{"compound": "RhPtNi2 intermetallic", "space_group": "#119", "system": "(100) facet, 7.3 Å film", "method": "GGA-PBEsol", "magnetic moment [μB/atom]": 0.41}
{"compound": "Nb3Mo3PbSi (niobium molybdenum lead silicide)", "space_group": "#146", "method": "r2SCAN meta-GGA", "volume [Å³/atom]": 16.8}
{"compound": "Cs2S (cesium sulfide)", "space_group": "#62", "lab value": "a = 8.571, b = 5.383, c = 10.385 Å (diffraction, on the paper's own axes), density = 4.19 g/cm³ (direct density measurement)", "method": "HSE06 hybrid DFT", "lattice constant a [Å]": 8.734, "lattice constant b [Å]": 5.407, "lattice constant c [Å]": 10.49, "density [g/cm³]": 3.994, "mean distance to the nearest neighbour [Å]": 3.451, "shortest distance between two atoms [Å]": 3.433}
{"compound": "3R beta-CuCNS", "space_group": "R3m", "system": "Sb substituting for C, 1 in 8", "method": "PBE0-1/3", "computed gap between filled and empty levels [eV]": 2.709, "net spin moment of the cell [μB]": 1, "largest spin moment on one atom [μB]": 0.676}
{"compound": "V2Se3 (vanadium selenide)", "space_group": "#12", "system": "neutral selenium vacancy (Vac_Se) (site 1 of 3), 30-atom cell, V-rich", "method": "r2SCAN meta-GGA", "remark": "doubtful: it includes the strain energy of another functional's geometry", "formation energy [eV]": 1.61}
{"compound": "Cu2InAlTe4 (copper indium aluminum telluride)", "space_group": "#121", "system": "(100) facet, 9.1 Å film", "method": "HSE06 hybrid DFT", "surface energy [J/m2]": 0.52}
{"compound": "Na2TlNbO4", "space_group": "I-42m", "method": "MACE-MPA-0 (machine-learned potential)", "remark": "doubtful: it relaxed to a cell whose proportions differ from the given one's by over 8%", "formation energy [eV/atom]": -2.06}
{"compound": "vacancy-ordered double perovskite Rb2TiBr6", "method": "HSE06 hybrid DFT", "computed widest gap near the Fermi level [eV]": 2.656, "computed gap between filled and empty levels [eV]": 2.656}
{"compound": "Ag1 B1 S2", "space_group": "#161", "method": "GGA-PBEsol", "lattice constant a [Å]": 15.35, "lattice constant c [Å]": 7.121}
{"compound": "Al3 As4 In2 P1", "space_group": "#8", "method": "MACE-MPA-0 (machine-learned potential)", "elastic Debye temperature [K]": 301.0}
{"compound": "TaNbPd12Zn2 intermetallic", "space_group": "#139", "method": "WC", "density of states within about 0.4 eV of the Fermi level [states/eV per atom]": 0.502}
{"compound": "B19 TiPt", "space_group": "#51", "method": "GGA-PBEsol", "density of states within about 0.4 eV of the Fermi level [states/eV per atom]": 1.007}